Computed values

* SnSiO4 (space group P-421m), on the lattice of SnGeO4: GGA-PBEsol bulk modulus 138 GPa
* Fe2CoCu (space group Pmmm, No. 47), on the lattice of Fe2CoPd: WC density of states within about 0.2 eV of the Fermi level 0.982 states/eV per atom, mean Fermi velocity 2.513 10⁵ m/s, spin polarisation near the Fermi level -64.96 %, largest spin moment on one atom 2.655 μB
* CoNiGeSi (space group P2_1, No. 4), +1.2% uniaxial strain along [010]: LDA volume 11.2 Å³/atom
* Co4NiSi10 (space group Immm): LDA volume 12.3 Å³/atom
* In5PS4Cl2 (space group Amm2, No. 38): GGA-PBE lowest optical phonon at the zone centre (negative if imaginary) -37.23 cm⁻¹
* MgW (space group Cmmm, No. 65): GGA-PBEsol lattice constant a 3.355 Å, lattice constant b 4.218 Å, lattice constant c 4.698 Å, density 10.40 g/cm³, mean distance to the nearest neighbour 2.695 Å, shortest distance from Mg to its first shell of neighbours 2.695 Å
* ordered In0.25Ga0.75Te (space group P3m1, No. 156): PBE+D3(BJ) (remark: doubtful: the gap is so narrow that the bands may be inverted) hole mass (harmonic mean over directions) 0.095 m_e
* w-BN (space group P63mc): GW (G₀W₀@PBE) calculated smallest direct gap 10.17 eV; vs observed: BN (hexagonal layered, P63/mmc): smallest direct gap 6.36 eV (film, 300 K, photocurrent excitation spectroscopy)
* hexagonal NiS, +1.5% uniaxial strain along [1-100], other dimensions held: GGA-PBE mean distance to the nearest neighbour 2.382 Å, shortest distance from Ni to its first shell of neighbours 2.382 Å, longest distance from Ni to its first shell of neighbours 2.596 Å
* ordered AlAs0.5Sb0.5 (space group R3m, No. 160): GGA-PBE (remark: without LO-TO splitting) top optical phonon 346 cm-1
* La2FeAlO6 (space group I4/m, No. 87), +3% biaxial strain in the (110) plane, other dimensions held: GGA-PBE (remark: doubtful: the cells may be in different spin or electronic states, so their differences needn't come from the stated change) net moment 0.50 μB/atom
* SnBi (space group Cmce): r²SCAN energy of formation 0.16 eV/atom
* K3HI2 (space group P4/mmm): PBE+D3 mean electron mass 0.45 m_e
* wurtzite InN (space group P63mc), -1.5% biaxial strain in the (0001) plane: GGA-PBE energy relative to the unstrained cell 5.765 meV/atom, mean in-plane stress, positive in tension -3.759 GPa
* Cu6Ir3Pt (space group P-6m2, No. 187), +1.2% biaxial strain in the (0001) plane: PW91 density of states within about 0.2 eV of the Fermi level 0.958 states/eV per atom
* Fe3Co2 (space group I4/mmm, No. 139): GGA-PBEsol volume 11.0 Å³/atom
* β-HfNBr: PBE+D3(BJ) lowest optical phonon at the zone centre (negative if imaginary) 81.80 cm⁻¹
* ordered Sn0.25Si0.75O2 (space group C2, No. 5), +3% uniaxial strain along [010]: HSE06@PBE calculated band gap 5.44 eV
* ScInAlN3 (space group P-3m1): GGA-PBE lattice constant a 3.141 Å, lattice constant c 15.44 Å, density 5.758 g/cm³, mean distance to the nearest neighbour 2.197 Å
* cubic perovskite PbGeO3: vdW-DF-cx volume 11.7 Å³/atom; vs observed: PbGeO3 (R-3): volume 17.08 Å³/atom (293 K, diffraction)
* ZrNb3Si4 (space group Pmm2): LDA volume 15.8 Å³/atom
* Al2Ga4P3As3 (space group P1, No. 1), -3% uniaxial strain along [010], other dimensions held: HSEsol calculated smallest direct gap 2.210 eV
* GaYO3 (space group R-3c, No. 167): r²SCAN hole mass (harmonic mean over directions) 1.274 m_e
* L12 Fe3Pt (space group Pm-3m, No. 221): LDA (remark: doubtful) volume 10.9 Å³/atom; vs observed: volume 12.97 Å³/atom (diffraction)